First-principles data

## trigonal AlInScN3 (P3m1), under biaxial strain of +2% in the (0001) plane
PET-OMat-S (machine-learned potential) results
mean atomic volume: 11.3 Å3/atom

## α-silicon nitride (P31c)
PBE+D4 results
computed E_g: 4.83 eV
experimental value: optical gap = 5.6 eV (powder, diffuse reflectance edge)

## monoclinic NiPtTa2Si2 (P2_1/m)
PBE results
remark: doubtful: it includes the strain energy of another functional's geometry
ΔH_f: -0.69 eV per atom

## rhombohedral ZnCd3S2Se2 (R3m), under biaxial strain of -1.5% in the (11-20) plane
PET-OMat-S (machine-learned potential) results
mean atomic volume: 26.0 Å3/atom

## normal spinel Mg2TiO4 (Fd-3m), at 5 GPa
PET-OMAD-S (machine-learned potential) results
mean atomic volume: 10.2 Å3/atom

## orthorhombic TiHfSr2O6 (Amm2), under uniaxial strain of +1.2% in the [100] direction
r2SCAN results
CBM effective mass: 1.83 m_0

## rutile TiO2 (P42/mnm), at 5 GPa
PBE results
unit-cell parameter a: 4.602 Å
c: 2.955 Å
mass per unit volume: 4.237 g cm⁻³
avg. NN distance r_NN: 1.952 Å
shortest O–neighbor distance in the first coordination shell: 1.952 Å
longest O bond length in the first coordination shell: 1.980 Å
experimental value: TiO2 (rutile, P42/mnm) at ambient pressure: a = 4.58, c = 2.95 Å, density = 4.28 g/cm³

## trigonal SnSi4C5 (P3m1), biaxially strained by +1.5% in the (11-20) plane, cell otherwise fixed
GFN1-xTB (tight binding) results
computed direct gap E_g,dir: 2.613 eV

## cubic AuMgF3 (Pm-3m)
WC results
ν_H: 0.328
aggregate compressional wave velocity V_P: 4.330 km s⁻¹
S-wave velocity of the polycrystalline material: 2.191 km s⁻¹
Debye temperature from elastic constants: 317.4 K

## cubic Ru3Sb (Pm-3m)
PBEsol results
remark: doubtful
mean Fermi velocity ⟨v_F⟩: 2.329 10⁵ m/s

## BiSbI6, 2D sheet, uniaxial strain of -2% parallel to the shortest primitive vector
LDA results
CBM effective mass: 0.31 m_0

## hexagonal FeMnGe2 (P6/mmm), biaxially strained by +1% in the (0001) plane, cell otherwise fixed
LDA results
avg. NN distance r_NN: 2.437 Å
shortest Ge–neighbor distance in the first coordination shell: 2.427 Å
longest Ge bond length in the first coordination shell: 2.473 Å

## NaCl-type mercury sulfide
MACE-MPA-0 (machine-learned potential) results
aggregate compressional wave velocity V_P: 3.296 km s⁻¹
S-wave velocity of the polycrystalline material: 1.514 km s⁻¹
Debye temperature from elastic constants: 181.6 K
experimental value: HgS (cinnabar, P3121): longitudinal speed of sound = 2.4 km/s, transverse speed of sound = 1.27 km/s; HgS (phase not stated): Debye temperature = 152 K (calorimetric, extrapolated to 0 K)

## rock salt sodium iodide
PBE results
computed E_g: 3.67 eV
experimental value: band gap = 5.9 eV (rock salt, mostly low-temperature values)

## MnP-type IrSi (Pnma)
AM05 results
computed E_g: 0.00 eV

## trigonal Mo2Zr4BN (P-3m1)
LDA results
density of states N(E) averaged over approximately E_F ± 0.2 eV: 0.872 states/eV per atom

## KMnB3O6 (P-1)
PBE+U results
mean atomic volume: 13.7 Å3/atom

## MgZn2O3 (P3m1), on the lattice of CdZn2O3
MACE-MPA-0 (machine-learned potential) results
G_H: 42.01 GPa
VRH-averaged elastic modulus E: 103.7 GPa
single-crystal elastic constant C11: 127.9 GPa
single-crystal elastic constant C12: 44.31 GPa
single-crystal elastic constant C13: 26.47 GPa
single-crystal elastic constant C33: 135.2 GPa

## tetragonal SnCdO2 (P4mm), under 0.5 GPa pressure
rev-vdW-DF2 results
lowest zone-centre optic mode frequency (negative when imaginary): 111.8 cm-1

## tetragonal Cu2CaO2 (I4_1/amd), biaxially strained by +2% in the (001) plane, cell otherwise fixed
PBE results
remark: doubtful
average in-plane stress (σ_xx + σ_yy)/2 (tensile > 0): 2.550 GPa

## tetragonal SnGeO4 (I4_1md), under biaxial strain of +1.5% in the (001) plane
revPBE+D3 results
CBM effective mass: 0.14 m_0

## Hg2PI (P3m1)
PBEsol+D3(BJ) results
density of states N(E) averaged over approximately E_F ± 0.2 eV: 0.068 states/eV per atom

## monoclinic HgCd5Te6 (C2/m)
PBE results
remark: without LO-TO splitting
top zone-centre optical mode: 171 cm-1

## InGa2AlSb4 (R3m)
SevenNet-0 (machine-learned potential) results
mean atomic volume: 31.7 Å3/atom